Ba2ZrPbO6 (P4/mmm) by LDA → volume 15 Å³ per atom
TiW (Cmmm) by r²SCAN → volume 16 Å³ per atom
Pd7Ga3 (C2/m), -3% (001) biaxial strain by GGA-PBE → volume 15 Å³ per atom
zinc blende scandium nitride by SevenNet-l3i5 (machine-learned potential) → volume 15 Å³ per atom [experimental value: ScN (Fm-3m): volume 11.46 Å³/atom (diffraction)]
KNaPdH4 (I-4m2) by PET-OMAD-S (machine-learned potential) → volume 16 Å³ per atom
magnesium silicon nitride (R3m), +1.5% (0001) biaxial strain by PET-OMat-S+D3(BJ) (machine-learned potential) → volume 11 Å³ per atom
GeSiO4 (P21/c), ε_[001] = +1%, uniaxial by GGA-PBEsol → volume 9 Å³ per atom
trigonal selenium (P3121) by PET-MAD-S 1.6+D3(BJ) (machine-learned potential) → volume 28 Å³ per atom [experimental value: volume 26.10 Å³/atom (diffraction)]
alpha-gallium oxide (R-3c) by LDA → volume 10 Å³ per atom [experimental value: Ga2O3 (C2/m): volume 10.44 Å³/atom (273 K, diffraction)]
La4InSnSi4 (P4/m), at 4.5 GPa by GGA-PBE → volume 24 Å³ per atom
diamond cubic silicon (Fd-3m) by r²SCAN → volume 20 Å³ per atom [experimental value: volume 20.02 Å³/atom (diffraction)]
HfTi3O8 (C2/m) by r²SCAN → volume 11 Å³ per atom
Fe3GaC (Pm-3m), ferromagnetic by GGA-PBE → volume 11 Å³ per atom
CdPbSeTe (P3m1) by PET-OMAD-S (machine-learned potential) → volume 37 Å³ per atom
W3NbSi8 (C2/m) by GGA-PBE → volume 14 Å³ per atom
Pt2Re2S7Se (P3m1) by PBE+D3(BJ) → volume 18 Å³ per atom
VReS3Se (P3m1) by PBE+D3(BJ) → volume 17 Å³ per atom
GaPSe4 (I-4), -3.6% (001) biaxial strain by PET-OMat-S (machine-learned potential) → volume 27 Å³ per atom
TaSi3C4 (P3m1) by GFN1-xTB (tight binding) → volume 12 Å³ per atom
TaNiAgZn (P4mm), at 8 GPa by GGA-PBEsol → volume 14 Å³ per atom
MgZnO2 (R3m), +2.4% biaxial strain in the (0001) plane by rigid-ion Morse (force field) → volume 12 Å³ per atom
Cd2SSe (P4/mmm), ε_[001] = -1.6%, uniaxial by MACE-MPA-0 (machine-learned potential) → volume 22 Å³ per atom
CdZnO2 (P4/mmm) by RPBE → volume 12 Å³ per atom
ScMnNi2P2 (Pmn21), +1% (001) biaxial strain by GGA-PBEsol → volume 13 Å³ per atom